| compound | symmetry | case | method | remark | result | experiment |
|---|---|---|---|---|---|---|
| In2V3NbB | Fd-3m | - | PBE | - | formation energy 0.24 eV atom⁻¹ | - |
| CdGe2I6 | P-3m1 | - | LDA | - | direction-averaged hole mass m_h (harmonic mean) 0.984 m₀ | - |
| Cd2SSe | P3m1 | - | PBEsol | - | volume per atom 26.5 Å³/atom | - |
| MnP2F12 | I-42d | - | PBE+U | - | volume per atom 13.9 Å³/atom | - |
| W4MoC5 | Cm | -3% uniaxial strain along [010] | MACE-MPA-0 (machine-learned potential) | - | volume per atom 10.1 Å³/atom | - |
| layered hexagonal AlN | P63/mmc | - | GW (G₀W₀@PBE) | - | theoretical lowest direct bandgap 4.953 eV | AlN (F-43m): smallest direct gap = 5.93 eV (film, spectroscopic ellipsometry) |
| Na4SiCO6 | C2 | - | WC | - | volume per atom 12.5 Å³/atom | - |
| Al2YLaO6 | P4/mmm | at 5 GPa | optB88-vdW | - | theoretical band gap E_g 3.25 eV | - |
| Nb2HfSr3O9 | Cmmm | at 2 GPa | PET-MAD-S 1.6 (machine-learned potential) | - | volume per atom 13.3 Å³/atom | - |
| Ge4SSe2Te | Pm | -3% uniaxial strain along [010] | LDA | - | conduction-band effective mass 0.42 m₀ | - |
| NbTaC2 | P4/mmm | +0.75% uniaxial strain along [110] | TPSS | - | N(E) within ~0.2 eV of E_F 0.336 states/eV per atom; mean Fermi velocity ⟨v_F⟩ 8.602 10⁵ m/s; ΔE vs. the undeformed cell 0.997 meV per atom; axial stress under uniaxial loading (tensile positive) 4.253 GPa | - |
| HfSiO4 | I41md | at 10 GPa | r²SCAN | - | theoretical band gap E_g 4.01 eV | HfSiO4 (amorphous) at ambient pressure: band gap = 6.0 eV |
| CoAg2Al2 | R-3m | spins ferromagnetic | WC | - | N(E) within ~0.4 eV of E_F 0.535 states/eV per atom; near-E_F spin polarization -18.16 %; maximum local spin moment 0.539 Bohr magnetons | - |
| SrLaNiO4 | Cmcm | - | PBE | - | lattice parameter a 5.461 Å; lattice parameter b 12.31 Å; c 5.480 Å; D_calc 6.296 g/cc; nearest-neighbor distance averaged over all atoms 2.099 Å | - |
| Mo2WNb2 | C2/m | -1.2% uniaxial strain along [010] | PBEsol | - | lattice parameter a 13.19 Å; lattice parameter b 4.435 Å; c 2.782 Å; D_calc 11.58 g/cc; nearest-neighbor distance averaged over all atoms 2.716 Å; distance from molybdenum to the closest atom in its first coordination shell 2.700 Å | - |
| MoZrN2 | P4/mmm | on the lattice of ZrHfN2 | r²SCAN | - | N(E) within ~0.2 eV of E_F 0.686 states/eV per atom; mean Fermi velocity ⟨v_F⟩ 4.780 10⁵ m/s | - |
| ZrCrN2 | P-6m2 | - | SevenNet-0 (machine-learned potential) | - | volume per atom 10.7 Å³/atom | - |
| Pb2SnTiO6 | P4/mmm | - | PBE | - | theoretical lowest direct bandgap 1.713 eV | - |
| spinel Si3N4 | - | at 8 GPa | revPBE | - | conduction-band effective mass 0.38 m₀ | Si3N4 (amorphous): electron mass = 0.5 m_e (film, approximate value) |
| HgSiCSe | - | 2D sheet, +3% biaxial strain in its plane | PET-OMAD-S (machine-learned potential) | - | lowest zone-center optical phonon frequency (negative if imaginary) 57.95 cm-1 | - |
| cubic PbCsBr3 | Pm-3m | +2.4% uniaxial strain along [110] | GW (G₀W₀@PBEsol) | - | theoretical band gap E_g 2.72 eV | - |
| TiTaO4 | Cmmm | at 10 GPa | PBEsol | - | d_max from O to its first coordination shell 2.009 Å; volumetric change -3.965 % | - |
| Co3Mn3S8 | R-3m | +2.4% biaxial strain in the (0001) plane, other dimensions held | MACE-MPA-0 (machine-learned potential) | - | ΔE vs. the undeformed cell 9.717 meV per atom; avg. in-plane stress (+ = tension) 3.923 GPa | - |
| MoHfP2 | P-3m1 | - | PBE | - | N(E) within ~0.2 eV of E_F 0.412 states/eV per atom; mean Fermi velocity ⟨v_F⟩ 3.858 10⁵ m/s | - |
| GaScO3 | R32 | - | PBEsol | doubtful | direction-averaged hole mass m_h (harmonic mean) 1.404 m₀ | - |
| Fe3Mn3O8 | R-3m | - | PBE | not the ground state | D_calc 4.941 g/cc; nearest-neighbor distance averaged over all atoms 1.984 Å; lattice parameter a 6.011 Å; c 14.83 Å; average distance from the Fe site to its 6 nearest neighbors 2.072 Å | - |
| cubic TiC | - | at 8 GPa | GFN1-xTB (tight binding) | - | volume per atom 9.5 Å³/atom | TiC (Fm-3m) at ambient pressure: volume = 10.13 Å³/atom (diffraction) |
| Mg4HfSiO8 | C2/m | at 8 GPa | PBE | - | volume per atom 10.4 Å³/atom | - |
| Al2BiLaO6 | P-3m1 | - | r²SCAN | - | conduction-band effective mass 0.48 m₀ | - |
| Nb2HfCN2 | I4mm | on the lattice of HfZr2CN2 | PBE | - | nearest-neighbor distance averaged over all atoms 2.234 Å; average distance from the Nb site to its 6 nearest neighbors 2.318 Å | - |
| NaSeH | Pbcm | - | PBEsol | - | conduction-band effective mass 0.26 m₀ | - |
| AlGaNP | P3m1 | +1.5% shear strain between [11-20] and [1-100] | PBE+D3(BJ) | - | theoretical band gap E_g 0.00 eV | - |